Computed values

compound, symmetry, system, theory, remark, result, experiment
antiperovskite Sc3InC, No. 221, -, vdW-DF2, -, V/N 20 Å³ per atom, -
fcc Al, -, "+1% biaxial strain parallel to (110), zero out-of-plane strain", r²SCAN, -, bulk resistivity at room temperature 2 uOhm cm, "unstrained Al (fcc, Fm-3m): resistivity 2.67 μΩ cm"
TiPtSi, No. 216, using the HfPtSi cell parameters, GW (G₀W₀@PBE), -, calculated bandgap energy 1.2 eV, -
AlBP2, No. 115, "-2.25% biaxial strain parallel to (110), zero out-of-plane strain", LDA, -, calculated bandgap energy 0.4 eV, -
Ni3Sc2S2, No. 166, -, GGA-PBEsol, -, second-order elastic constant C33 170.4 GPa; second-order elastic constant C44 66.67 GPa; ν (Hill average) 0.298; polycrystalline longitudinal elastic wave velocity vl 5.709 km s⁻¹; polycrystalline shear wave velocity 3.062 km s⁻¹; elastic Debye temperature θD 417.3 K, -
NiAs-type PtSb, No. 194, -, LDA, -, calculated bandgap energy 0.0 eV, "band gap 0 eV (B8_1, a metal, no gap)"
ordered InSb0.25P0.75, No. 215, -, PET-OMAD-S (machine-learned potential), -, Voigt–Reuss–Hill shear modulus 27.63 GPa; Young's modulus (Voigt–Reuss–Hill average) 71.31 GPa; highest Γ-point phonon frequency of the simulation cell 296.6 cm⁻¹; energy relative to the composition-weighted average of InP and InSb in their F-43m forms 36.98 meV atom⁻¹; ν (Hill average) 0.290; empirically estimated Vickers hardness 4.173 GPa, -
CdZn2SeTe2, No. 119, -, GGA-PBEsol, -, effective mass of electrons 0.07 m₀, -
rocksalt CsH, -, -, PET-OMAD-S (machine-learned potential), without LO-TO splitting, ω_max(Γ) 388 cm⁻¹, -
rocksalt CaTe, No. 225, biaxially strained by -2% in the (111) plane, GGA-PBEsol, -, polycrystalline longitudinal elastic wave velocity vl 4.193 km s⁻¹; polycrystalline shear wave velocity 2.423 km s⁻¹; elastic Debye temperature θD 256.6 K, -
InAl2N3, No. 156, biaxially strained by +3% in the (0001) plane, PBEsol on HSE06 bands + SOC, -, "μn (directional avg., T = 300 K) 988.1 cm² V⁻¹ s⁻¹; electron mobility (strain-plane average, 300 K) 1004 cm² V⁻¹ s⁻¹; 300 K electron mobility, perpendicular to the plane of strain 956.8 cm² V⁻¹ s⁻¹; hole mobility μh at 300 K (averaged over directions) 28.77 cm² V⁻¹ s⁻¹; mean mobility of holes parallel to the strained plane at 300 K 42.40 cm² V⁻¹ s⁻¹; hole mobility perpendicular to the strained plane at 300 K 1.511 cm² V⁻¹ s⁻¹", -
Ru2Pt, No. 164, -, PET-OMAD-S (machine-learned potential), without LO-TO splitting, ω_max(Γ) 262 cm⁻¹, -
ordered BaTe0.75S0.25, No. 221, -, GGA-PBEsol, -, Voigt–Reuss–Hill shear modulus 19.32 GPa; Young's modulus (Voigt–Reuss–Hill average) 48.83 GPa; highest Γ-point phonon frequency of the simulation cell 119.1 cm⁻¹; energy relative to the composition-weighted average of BaS and BaTe in their Fm-3m forms 61.00 meV atom⁻¹; ν (Hill average) 0.264; polycrystalline longitudinal elastic wave velocity vl 3.452 km s⁻¹, -
MgCd2Te3, No. 156, -, GGA-PBEsol, -, formation energy -0.5 eV atom⁻¹, -
antifluorite Na2Se, -, -, GW (G₀W₀@PBE), -, calculated minimum vertical band gap 3.629 eV, -
BN, P-6m2, -, PBEsol on HSE06 bands + SOC, -, "μn (directional avg., T = 300 K) 35.15 cm² V⁻¹ s⁻¹; μn (⊥ c, T = 300 K) 50.66 cm² V⁻¹ s⁻¹; c-axis component of the electron mobility tensor at 300 K 4.140 cm² V⁻¹ s⁻¹; hole mobility μh at 300 K (averaged over directions) 91.55 cm² V⁻¹ s⁻¹; 300 K ab-plane hole mobility μh 133.0 cm² V⁻¹ s⁻¹; μh,c (300 K) 8.613 cm² V⁻¹ s⁻¹", "BN (F-43m): electron mobility 825 cm²/(V s) (295 K, Hall mobility, Hall effect); BN (cubic, F-43m): electron mobility 200 cm²/(V s) (300 K), hole mobility 500 cm²/(V s) (5e+18 carriers per cm³, Hall mobility, p-type), hole mobility 500 cm²/(V s) (300 K, p-type, acceptor concentration 5e18 cm-3); BN (zincblende, F-43m): electron mobility 200 cm²/(V s) (n-type, highest achieved, donor density 6e16 cm-3)"